DFT results

GGA-PBEsol run on (10-10) VMoF6 surface in R-3, 7.4 Å slab finished: maximum local spin moment = 1.936 μ_B
r²SCAN+rVV10 run on Cs2NaVF6 in R-3m finished: maximum local spin moment = 1.666 μ_B
HISS run on (100) Fe3Al surface in I4/mmm, 6.0 Å slab finished: maximum local spin moment = 3.110 μ_B
HSE run on RaB2PbO6 in R-3, neutral H in an interstitial position (H_i), 40-atom host supercell (remark: doubtful: two programs disagree under PBEsol) finished: maximum local spin moment = 0.725 μ_B
SCAN run on Ba3Hf2O7 in I4/mmm, vanadium on the Hf site, sublattice concentration 1/4 finished: maximum local spin moment = 0.976 μ_B
GGA-PBEsol run on AlNbO4 in C2/c, neutral H interstitial, 24-atom cell (remark: doubtful: the result may have an error that comes from the set-up or the analysis) finished: maximum local spin moment = 0.198 μ_B
DD-PBE0 run on ordered AlP0.4Sb0.6 in R3m, neutral vacant Sb site (Va_Sb) (site 1 of 3), 70-atom host supercell (remark: doubtful: the k-mesh, or the interpolation on it, may be too coarse) finished: maximum local spin moment = 0.049 μ_B
r²SCAN run on RbK2TiCl6 in R-3 finished: maximum local spin moment = 0.876 μ_B, energy relative to the composition-weighted average of K3TiCl6 and Rb3TiCl6 in their R-3 forms = 9.680 meV atom⁻¹
GGA-PBEsol run on melilite-type Sr2MnGe2OS6 (remark: not the ground state) finished: maximum local spin moment = 4.093 μ_B
r²SCAN run on (0001) NpI3 surface in P6_3/m, 9.1 Å slab (remark: not the ground state) finished: maximum local spin moment = 3.901 μ_B
MS1 run on (001) Ce2Br5 surface in P2_1/m, 13.4 Å slab finished: maximum local spin moment = 1.201 μ_B
GGA-PBEsol run on HfMn in Fd-3m, Ti on the Hf site (Ti_Hf), sublattice concentration 1/12 (remark: doubtful: two programs disagree under PBEsol) finished: maximum local spin moment = 0.614 μ_B
GGA-PBEsol run on HfVSi2O7 in C2 finished: maximum local spin moment = 2.284 μ_B
GGA-PBEsol run on (11-20) ilmenite-type NiTiO3 surface, 5.0 Å slab (remark: not the ground state) finished: maximum local spin moment = 1.520 μ_B
HSE run on RhAgP2O8 in C2/m finished: maximum local spin moment = 0.582 μ_B
r²SCAN run on (100) Mg4MnSTe4 surface in I-4, 4.9 Å slab finished: maximum local spin moment = 4.474 μ_B
GGA-PBEsol run on (100) CaMnOS surface in Cmc2_1, 9.4 Å slab (remark: not the ground state) finished: maximum local spin moment = 3.903 μ_B
r²SCAN run on FeSi2 in Cmce, S on the Si site (S_Si) (site 2 of 2), sublattice concentration 1/16 finished: maximum local spin moment = 0.599 μ_B
r²SCAN run on RhPd12Ag3 in P4/mmm finished: maximum local spin moment = 1.359 μ_B
mBEEF run on K2ScBiTe4 in P2/m, Sn on the Bi site (Sn_Bi), sublattice concentration 1/4 finished: maximum local spin moment = 0.169 μ_B
WC run on (100) Cs4RhO4 surface in I4/m, 8.6 Å slab (remark: not the ground state) finished: maximum local spin moment = 1.498 μ_B
r²SCAN+rVV10 run on CsMnBr3 in P6_3/mmc (remark: not the ground state) finished: maximum local spin moment = 4.585 μ_B; vs observed: ordered moment 3.3 μB (for Mn, neutron diffraction)
TASK run on Fr2NaFeCl6 in Fm-3m finished: maximum local spin moment = 4.147 μ_B
mBJ run on La2ZnCrO6 in R-3 finished: maximum local spin moment = 1.875 μ_B
r²SCAN run on (11-20) VO surface in R-3m, 5.3 Å slab (remark: doubtful) finished: maximum local spin moment = 1.906 μ_B
DD-r²SCANH run on Si in C2/m, neutral vacancy (Va_Si) (site 2 of 3), 54-atom host supercell finished: maximum local spin moment = 0.232 μ_B
LDA run on NiBiAsO5 in P-1 finished: maximum local spin moment = 1.548 μ_B
GGA-PBEsol run on Cs2MoOF5, (100) film, about 10 Å thick ({110} on the underlying cubic axes) finished: maximum local spin moment = 0.504 μ_B
HSE run on Be2BO3F in R-3c, Sn substituting for B, 1 in 6 (remark: doubtful: two programs disagree under PBEsol) finished: maximum local spin moment = 0.140 μ_B
LAK run on CrAl in Fd-3m finished: maximum local spin moment = 3.095 μ_B
SCAN run on MgMnCr4Se8 in F-43m finished: maximum local spin moment = 4.356 μ_B
HSE run on AlVO3 in C2/m finished: maximum local spin moment = 1.865 μ_B